{"formula": "ilmenite-type calcium stannate", "case": "biaxially strained by +1% in the (0001) plane", "xc": "PET-OMAD-S (machine-learned potential)", "V/N [Å^3/atom]": 13.5, "measured": "unstrained CaSnO3 (R-3): volume = 13.29 Å³/atom (diffraction)"}
{"formula": "Ga2VTa", "sg": "Amm2, orthorhombic", "case": "biaxially strained by +0.8% in the (001) plane", "xc": "rev-vdW-DF2", "V/N [Å^3/atom]": 15.6}
{"formula": "Al2CuTi3", "sg": "P2/m, monoclinic", "xc": "PET-OMat-S (machine-learned potential)", "remark": "without LO-TO splitting", "highest optical phonon frequency at Γ [cm-1]": 337}
{"formula": "CrSe2", "sg": "Cmcm", "xc": "rVV10+SOC", "maximum spin magnetic moment on a single atom [Bohr magnetons]": 0.975, "magnitude of the largest atomic orbital magnetic moment [Bohr magnetons]": 0.002}
{"formula": "Ca3CuAl3Si2", "sg": "P-62m", "xc": "MACE-MPA-0 (machine-learned potential)", "remark": "without LO-TO splitting", "highest optical phonon frequency at Γ [cm-1]": 280}
{"formula": "Si5C3Ge2", "sg": "I-4m2, tetragonal", "xc": "PBEsol", "lowest zone-center optical phonon frequency (negative if imaginary) [cm-1]": 68.36}
{"formula": "PbLi2K2O4", "sg": "C2/m, monoclinic", "xc": "HSE06", "computed bandgap energy [eV]": 3.11}
{"formula": "Cu2ScLa", "sg": "P4/mmm, tetragonal", "xc": "PBEsol", "stiffness matrix element C13 [GPa]": 60.04, "stiffness matrix element C33 [GPa]": 126.5, "stiffness matrix element C44 [GPa]": 27.48, "ħω_p (directional average) [eV]": 4.954, "unscreened plasma energy in the basal plane [eV]": 5.270, "free-carrier plasma energy in the c direction [eV]": 4.252}
{"formula": "Pd3V", "sg": "R-3m, rhombohedral", "xc": "LAK", "density of states within about 0.4 eV of the Fermi energy [states/eV per atom]": 1.092, "spin polarization P close to the Fermi level [%]": 68.55, "maximum spin magnetic moment on a single atom [Bohr magnetons]": 1.765}
{"formula": "WNb2Mo5", "sg": "I4/mmm", "xc": "r2SCAN", "phonon resistivity ρ_ph perpendicular to c at room temperature [micro-ohm cm]": 4.730, "e-ph resistivity at room temperature (I ∥ c) [micro-ohm cm]": 4.903, "dimensionless electron–phonon coupling λ_el-ph": 0.258, "300 K electron mean free path [nm]": 18.80}
{"formula": "Ag2ZnGeTe4", "sg": "I-4", "xc": "r2SCAN", "computed bandgap energy [eV]": 0.41}
{"formula": "Al3NiRu2", "sg": "P-3m1, trigonal", "case": "at 2.5 GPa", "xc": "r2SCAN", "density of states within about 0.2 eV of the Fermi energy [states/eV per atom]": 0.214}
{"formula": "CaCsCO3F", "sg": "P-6m2, hexagonal", "xc": "r2SCAN", "crystallographic density D_x [g/cm3]": 3.701, "average distance from each atom to its closest neighbor [Å]": 1.842, "lattice parameter a [Å]": 5.216, "unit-cell edge length c [Å]": 4.799, "average distance from the Ca site to its 8 nearest neighbors [Å]": 2.563}
{"formula": "Mn2ZrS6", "sg": "P-3m1, trigonal", "xc": "r2SCAN+rVV10", "ΔE_f [eV/atom]": -1.18}
{"formula": "Ag4Nb", "sg": "I4/m, tetragonal", "xc": "MACE-MPA-0 (machine-learned potential)", "stiffness matrix element C44 [GPa]": 49.69, "isotropic Poisson ratio (VRH)": 0.357, "longitudinal sound velocity v_l (polycrystalline) [km s⁻¹]": 3.953, "polycrystalline transverse sound velocity [km s⁻¹]": 1.864, "elastic-constant Debye temperature T_D [K]": 238.2}
{"formula": "Sr2Mg3O5", "sg": "Immm", "xc": "LDA", "computed bandgap energy [eV]": 1.82}